Simulation summary

| Formula | Symmetry | System | Functional | Remark | Result | lab value |
|---|---|---|---|---|---|---|
| ordered GeAs<sub>0.25</sub>P<sub>0.75</sub> | I4mm | under 6 GPa pressure | vdW-DF3-opt1 | - | V/N 17.3 Å^3/atom | - |
| Ta<sub>3</sub>Te | Pm-3n | - | SevenNet-l3i5 (machine-learned potential) | - | arithmetic mean of the Voigt and Reuss shear moduli 67.73 GPa; E<sub>Hill</sub> 181.2 GPa; elastic stiffness constant C<sub>11</sub> 289.7 GPa; elastic stiffness constant C<sub>12</sub> 134.2 GPa; elastic stiffness constant C<sub>44</sub> 61.76 GPa; Poisson's ratio (Hill) 0.338 | - |
| Sr4ZnAu | P4/mmm | - | HSE06 | - | calculated energy band gap 0.00 eV | - |
| InSnSb | P3m1 | - | PBEsol | without LO-TO splitting | highest optical phonon frequency at Γ 122 cm-1 | - |
| Y3Ru2Pt | P4/mmm | - | r2SCAN | - | mass per unit volume 9.189 g/cm3; mean nearest-neighbour (NN) spacing 2.941 Å; unit cell dimension a 3.446 Å; c-axis length 10.10 Å; average distance from the Pt site to its 14 nearest neighbors 3.171 Å | - |
| SrTa<sub>2</sub>O<sub>6</sub> (strontium metatantalate) | P4/mmm | - | LDA | - | V/N 13.3 Å^3/atom | SrTa2O6 (Pnma): volume = 13.12 Å³/atom (diffraction) |
| Sc<sub>4</sub>Se<sub>3</sub>O<sub>4</sub> | Amm2 | - | PBEsol | - | V/N 15.0 Å^3/atom | - |
| Pt<sub>5</sub>AlSn | P4/mmm | - | LDA | - | D(E) averaged from about 0.2 eV below to about 0.2 eV above E<sub>F</sub> 0.439 states/eV per atom | - |
| ordered Sr<sub>0.5</sub>Ca<sub>0.5</sub>AgP | P-3m1 | - | PET-OMAD-S (machine-learned potential) | - | arithmetic mean of the Voigt and Reuss shear moduli 37.12 GPa; E<sub>Hill</sub> 92.88 GPa; elastic stiffness constant C<sub>11</sub> 145.2 GPa; elastic stiffness constant C<sub>12</sub> 55.04 GPa; elastic stiffness constant C<sub>13</sub> 32.84 GPa; elastic stiffness constant C<sub>33</sub> 71.41 GPa | - |
| NiIr7 | Fm-3m | - | PBEsol | - | D(E) averaged from about 0.2 eV below to about 0.2 eV above E<sub>F</sub> 1.087 states/eV per atom; electron spin polarization in an energy window around E<sub>F</sub> 2.54 %; arithmetic mean of the Voigt and Reuss shear moduli 212.3 GPa; E<sub>Hill</sub> 532.8 GPa; elastic stiffness constant C<sub>11</sub> 575.6 GPa; elastic stiffness constant C<sub>12</sub> 255.3 GPa | - |
| Zr2VN3 | Amm2 | - | SevenNet-0 (machine-learned potential) | - | V/N 11.4 Å^3/atom | - |
| HfNi<sub>2</sub>P<sub>2</sub> | I4/mmm | - | PBEsol | - | V/N 12.6 Å^3/atom | - |